Volume: theory against experiment

C56H62Si2 (P-1): calculated: rVV10 8.947 Å³/atom | expt.: 9.25 Å³/atom (100 K, diffraction)
C10H10AuN2S8 (P-1): calculated: rVV10 13.17 Å³/atom; PET-OMAD-S+D3(BJ) (machine-learned potential) 12.03 Å³/atom; optB88-vdW 13.25 Å³/atom; HSE06+D3(BJ) 12.98 Å³/atom; rev-vdW-DF2 13.22 Å³/atom | expt.: 13.30 Å³/atom (150 K, diffraction)
ThMoTe2O9 (C2/c): calculated: r2SCAN 15.01 Å³/atom | expt.: 14.87 Å³/atom (293 K, diffraction)
Sn2OF2 (C2/m): calculated: HSE06+D3 18.09 Å³/atom; LDA 17.17 Å³/atom; HSE06 20.17 Å³/atom; HSEsol 18.24 Å³/atom; r2SCAN 18.95 Å³/atom | expt.: 18.87 Å³/atom (diffraction)
Na5H13C4P2O16 (C2/c): calculated: r2SCAN 9.97 Å³/atom; r2SCAN+rVV10 9.76 Å³/atom | expt.: 10.11 Å³/atom (diffraction)
Ba(BF4)2 (C2/m): calculated: PBE 13.49 Å³/atom; r2SCAN+rVV10 12.26 Å³/atom; HSE06 13.09 Å³/atom; rev-vdW-DF2 12.75 Å³/atom; r2SCAN 12.6 Å³/atom | expt.: 12.61 Å³/atom (200 K, diffraction)
C6H3O3NI2 (P-1): calculated: r2SCAN+rVV10 14.05 Å³/atom; r2SCAN+D3(BJ) 14.4 Å³/atom; rVV10 14.14 Å³/atom; HSE06+D3 15.13 Å³/atom | expt.: 14.42 Å³/atom (120 K, diffraction)
UNI (P4/nmm): calculated: rVV10 24.48 Å³/atom; r2SCAN+D3(BJ) 24.07 Å³/atom; PBEsol 23.06 Å³/atom; vdW-DF2 26.85 Å³/atom; PBE 26.5 Å³/atom | expt.: 24.43 Å³/atom (diffraction)
Pd16S7 (I-43m): calculated: the learned potential PET-MAD, at its own relaxed structure and not DFT's 16.14 Å³/atom; r2SCAN 15.78 Å³/atom; PBEsol 15.27 Å³/atom | expt.: 15.48 Å³/atom (diffraction)
Cd3PCl3 (P-3m1): calculated: HSEsol 25.44 Å³/atom; r2SCAN+rVV10 25.6 Å³/atom; PBE 27.12 Å³/atom | expt.: 25.71 Å³/atom (diffraction)
CdCl2-type CoCl2 (R-3m): calculated: PBE 24.25 Å³/atom; LDA 18.29 Å³/atom; optB86b-vdW 20.04 Å³/atom; PBE0 24.43 Å³/atom; HSE06 24.46 Å³/atom | expt.: 21.09 Å³/atom (diffraction)
HoB2C2 (P4/mbm): calculated: PBE 10.09 Å³/atom; r2SCAN 10.01 Å³/atom | expt.: 10.09 Å³/atom (diffraction)